Calculated properties

QSGW run on ScSI [Pmmn], on the r2SCAN+rVV10 structure finished: calculated energy gap = 3.7 eV
PBE0 run on half-Heusler FeNbSb finished: calculated energy gap = 1.9 eV; vs measured: band gap 0.51 eV (at an unstated temperature, from high-temperature transport measurements)
hybrid DFT (HSE06) run on spinel CdIn2O4 finished: calculated energy gap = 2.5 eV
r2SCANh run on Bi2Mo2O9 [P21/c] finished: calculated energy gap = 3.8 eV; vs measured: band gap 3.1 eV
PBE0 run on Ni2SiO4 [Fd-3m] finished: calculated energy gap = 5.7 eV
r2SCANh run on alpha-AsGaO4 finished: calculated energy gap = 5.2 eV
BLYP run on pyrophanite (MnO3Ti) finished: calculated energy gap = 1.4 eV
HISS run on orthorhombic AgIO3 [Pca2_1], geometry optimized at the r²SCAN+rVV10 level finished: calculated energy gap = 4.6 eV; vs measured: band gap 3.4 eV (approximate value)
DFT (PBE) run on alpha-SeSn [Pnma] finished: calculated energy gap = 0.6 eV; vs measured: band gap 0.88 eV (polycrystal, 95% dense, UV-Vis-NIR reflectance)
BLYP run on monoclinic Hg2O4S [P2/c] finished: calculated energy gap = 2.0 eV
G0W0 from r2SCAN run on orthorhombic O3PbSr [Pnma], r2SCAN-optimized structure finished: calculated energy gap = 1.6 eV; vs measured: band gap 1.76 eV (optical)
revPBE+D3 run on monoclinic Ga2MgS4 [C2/c] finished: calculated energy gap = 2.2 eV
r2SCANh run on K2ZnSn2Se6 [P4/ncc] finished: calculated energy gap = 2.6 eV; vs measured: K2ZnSn2Se6 (tetragonal): band gap 1.71 eV
revPBE+D3 run on fluorite-type Cl2Sr [Fm-3m] finished: calculated energy gap = 5.6 eV; vs measured: band gap 7.5 eV (Cl K and L2)
evGW0 run on monoclinic CdP4 [P2_1/c], r2SCAN-optimized structure finished: calculated energy gap = 1.1 eV; vs measured: optical gap 1.0 eV (monoclinic, polycrystal, 300 K, optical absorption edge)
optB86b-vdW run on gillespite I (BaFeO10Si4) finished: calculated energy gap = 1.2 eV